Computed values

formula  space group  system  experimental value  theory  remark  calculated direct gap E_g,dir [eV]
ordered Mg0.5Zn0.5S0.75Se0.25  P3m1  -1.6% equibiaxial strain in (0001)  -  HSE06  -  3.036
wurtzite indium phosphide  -  -  InP (P63mc): band gap = 1.42 eV (nanostructure, 300 K, photoluminescence)  HSE03  -  1.094
ordered MoS0.5SeTe0.5  P3m1  -  -  PBE0@PBE  -  2.087
HfSnS2Se2  P3m1  +2% biaxial strain in the (0001) plane  -  HSE06@PBE  -  1.568
TiO2 (titanium dioxide)  Fd-3m  (110) biaxial strain, ε_∥ = -2.25%, ε_⊥ = 0  unstrained TiO2 (anatase, I41/amd): smallest direct gap = 3.5 eV  PBE  -  3.359
ordered Ba0.5Sr0.5HfO3  P4/mmm  -  -  GW (G0W0@PBE)  -  5.465
VScCa2O6  I4/m  -1% equibiaxial strain in (001)  -  HSE06  -  3.008
beta-Si3N4  P63/m  started as P63/m  Si3N4 (c (cubic), Fd-3m): band gap = 4.8 eV  B3LYP  -  6.508
ordered Ge0.625Si0.375  P3m1  [11-20] axis strained uniaxially by -0.5%  -  HSE06  doubtful: the step to a band edge, which was taken from another method's bands, may not hold here  0.891
TiZrO4  Cmmm  -  TiZrO4 (alloy, Pbcn): band gap = 3.65 eV (diffuse reflectance at room temperature)  GW (G0W0@LDA)  -  3.827
Li3As (lithium arsenide)  P6_3/mmc  -  -  vdW-DF2  -  1.802
CdBr2 (cadmium bromide)  -  atomically thin sheet  -  PBE+D3(BJ)  -  3.275